{"formula": "In4AlAs5", "sg": "R3m", "xc": "PBEsol", "calculated density [g/cc]": 5.269, "mean NN distance [angstrom]": 2.579, "length of lattice vector a [angstrom]": 4.249, "c [angstrom]": 52.05, "mean bond length between the As site and its 4 nearest neighbours [angstrom]": 2.603}
{"formula": "rock-salt muriate of potash", "xc": "PBEsol", "calculated density [g/cc]": 2.030, "mean NN distance [angstrom]": 3.124, "length of lattice vector a [angstrom]": 6.249, "mean bond length between the K site and its 6 nearest neighbours [angstrom]": 3.124, "experiment": "density 2 g/cm³ (sylvite, specific gravity), a = 6.28 Å (298 K, x-ray diffraction)"}
{"formula": "TiMo₇", "sg": "Im-3m", "xc": "PBEsol", "calculated density [g/cc]": 9.788, "mean NN distance [angstrom]": 2.706, "length of lattice vector a [angstrom]": 6.250, "mean bond length between the Ti site and its 8 nearest neighbours [angstrom]": 2.706}
{"formula": "TiNbAl2", "sg": "Amm2", "xc": "PBEsol", "calculated density [g/cc]": 5.032, "mean NN distance [angstrom]": 2.795, "length of lattice vector a [angstrom]": 2.800, "unit cell dimension b [angstrom]": 5.598, "c [angstrom]": 24.60, "mean bond length between the Nb site and its 12 nearest neighbours [angstrom]": 2.844}
{"formula": "TlAlNP", "sg": "R3m", "xc": "PBEsol", "calculated density [g/cc]": 6.691, "mean NN distance [angstrom]": 2.177, "length of lattice vector a [angstrom]": 3.076, "c [angstrom]": 25.11, "average first-shell bond length around the Tl site [angstrom]": 2.530}
{"formula": "NaZn2Ta3O10", "sg": "P4/mmm", "xc": "PBE", "calculated density [g/cc]": 6.227, "mean NN distance [angstrom]": 2.055, "length of lattice vector a [angstrom]": 3.916, "c [angstrom]": 14.89, "mean bond length between the Zn site and its 12 nearest neighbours [angstrom]": 2.777}
{"formula": "Sr2HfTiO6", "sg": "Pmm2", "xc": "PBE", "calculated density [g/cc]": 6.177, "mean NN distance [angstrom]": 2.103, "length of lattice vector a [angstrom]": 4.055, "unit cell dimension b [angstrom]": 8.016, "c [angstrom]": 4.115, "mean bond length between the Sr site and its 4 nearest neighbours [angstrom]": 2.732}
{"formula": "hexagonal iron monogermanide", "case": "AFM stacking of FM (0001) layers", "xc": "PBEsol", "calculated density [g/cc]": 7.733, "mean NN distance [angstrom]": 2.443}
{"formula": "delta-HAlO₂", "sg": "Pmn2₁", "xc": "r²SCAN", "calculated density [g/cc]": 3.530, "mean NN distance [angstrom]": 1.359, "length of lattice vector a [angstrom]": 2.832, "unit cell dimension b [angstrom]": 4.227, "c [angstrom]": 4.715, "mean bond length between the Al site and its 6 nearest neighbours [angstrom]": 1.924, "experiment": "density 3.533 g/cm³ (δ), a = 2.832, b = 4.224, c = 4.713 Å (diffraction, on the paper's own axes)"}
{"formula": "half-Heusler TaFeSb", "case": "-3% [110] uniaxial strain", "xc": "PBE", "calculated density [g/cc]": 11.41, "mean NN distance [angstrom]": 2.536, "min. Ta–1NN distance [angstrom]": 2.528, "longest Ta bond length in the first coordination shell [angstrom]": 2.610, "average lateral strain [%]": 0.969}
{"formula": "MnNi₃", "sg": "P4/mmm", "xc": "PBE", "remark": "not the ground state", "calculated density [g/cc]": 8.686, "mean NN distance [angstrom]": 2.494, "length of lattice vector a [angstrom]": 2.494, "c [angstrom]": 7.098, "mean bond length between the Ni site and its 8 nearest neighbours [angstrom]": 2.498}
{"formula": "SiSe2", "sg": "P6222", "xc": "r²SCAN", "calculated density [g/cc]": 3.244, "mean NN distance [angstrom]": 2.298, "length of lattice vector a [angstrom]": 6.715, "c [angstrom]": 7.316, "mean bond length between the Se site and its 2 nearest neighbours [angstrom]": 2.298, "experiment": "SiSe2 (Ibam): density 3.65 g/cm³"}
{"formula": "Zr₃Si₃N₈", "sg": "Pm", "xc": "PBEsol", "calculated density [g/cc]": 4.229, "mean NN distance [angstrom]": 1.841, "length of lattice vector a [angstrom]": 7.941, "unit cell dimension b [angstrom]": 3.177, "c [angstrom]": 7.954, "conventional unit-cell parameter β [degrees]": 113.1}
{"formula": "In2GaAlO4", "sg": "P-31m", "xc": "PBEsol", "calculated density [g/cc]": 6.628, "mean NN distance [angstrom]": 2.024, "length of lattice vector a [angstrom]": 5.108, "c [angstrom]": 12.98}
{"formula": "NiAuGe₂", "sg": "Pmn2₁", "xc": "PBEsol", "calculated density [g/cc]": 10.16, "mean NN distance [angstrom]": 2.453, "length of lattice vector a [angstrom]": 3.826, "unit cell dimension b [angstrom]": 5.214, "c [angstrom]": 6.570, "mean bond length between the Ni site and its 10 nearest neighbours [angstrom]": 2.774}
{"formula": "alpha-caesium lead bromide", "xc": "PBEsol", "calculated density [g/cc]": 4.744, "mean NN distance [angstrom]": 3.182, "length of lattice vector a [angstrom]": 5.877, "mean bond length between the Br site and its 2 nearest neighbours [angstrom]": 2.938, "experiment": "a = 5.874 Å (perovskite, high-temperature form); CsPbBr3 (orthorhombic, Pnma): density 4.87 g/cm³ (300 K)"}
{"formula": "rock-salt BaSe", "sg": "Fm-3m", "xc": "r²SCAN", "calculated density [g/cc]": 4.896, "mean NN distance [angstrom]": 3.322, "length of lattice vector a [angstrom]": 6.645, "mean bond length between the Se site and its 6 nearest neighbours [angstrom]": 3.322, "experiment": "density 5.02 g/cm³ (cubic, 298 K), a = 6.62 Å (rock-salt)"}
{"formula": "Ti2P", "sg": "P-62m", "xc": "PBE", "calculated density [g/cc]": 4.741, "mean NN distance [angstrom]": 2.526, "length of lattice vector a [angstrom]": 6.620, "c [angstrom]": 3.507, "average first-shell bond length around the Ti site [angstrom]": 2.713, "experiment": "a = 6.715, c = 3.462 Å (Fe2P type); Ti2P (phase not stated): density 4.67 g/cm³ (X-ray)"}
{"formula": "MnAu", "sg": "Pm-3m", "case": "-0.5% [001] uniaxial strain", "xc": "LDA", "calculated density [g/cc]": 13.98, "mean NN distance [angstrom]": 2.689, "min. Au–1NN distance [angstrom]": 2.689, "longest Au bond length in the first coordination shell [angstrom]": 2.689, "average lateral strain [%]": 0.245}
{"formula": "rock-salt hafnium(III) nitride", "xc": "PBEsol", "calculated density [g/cc]": 14.05, "mean NN distance [angstrom]": 2.249, "length of lattice vector a [angstrom]": 4.497, "mean bond length between the Hf site and its 6 nearest neighbours [angstrom]": 2.249, "experiment": "density 13.7 g/cm³, a = 4.518 Å (diffraction)"}
{"formula": "NaErS₂", "sg": "R-3m", "xc": "LDA", "calculated density [g/cc]": 5.079, "mean NN distance [angstrom]": 2.711, "length of lattice vector a [angstrom]": 3.869, "c [angstrom]": 19.25, "mean bond length between the Er site and its 6 nearest neighbours [angstrom]": 2.671, "experiment": "a = 3.939, c = 19.98 Å (α-NaFeO2 type, X-ray diffraction)"}
{"formula": "B2 rhodium aluminide", "xc": "PBEsol", "calculated density [g/cc]": 8.213, "mean NN distance [angstrom]": 2.574, "length of lattice vector a [angstrom]": 2.972, "mean bond length between the Rh site and its 8 nearest neighbours [angstrom]": 2.574, "experiment": "density 8.1 g/cm³ (X-ray), a = 2.99 Å (CsCl type)"}
{"formula": "AuGaSTe", "sg": "Aem2", "xc": "PBEsol", "calculated density [g/cc]": 7.006, "mean NN distance [angstrom]": 2.448, "length of lattice vector a [angstrom]": 8.262, "unit cell dimension b [angstrom]": 8.253, "c [angstrom]": 11.86, "mean bond length between the Au site and its 4 nearest neighbours [angstrom]": 2.608}
{"formula": "ScInSi₂O₇", "sg": "C2/c", "xc": "PBEsol", "calculated density [g/cc]": 4.191, "mean NN distance [angstrom]": 1.726, "length of lattice vector a [angstrom]": 10.28, "unit cell dimension b [angstrom]": 8.582, "c [angstrom]": 6.556, "conventional unit-cell parameter β [degrees]": 116.0}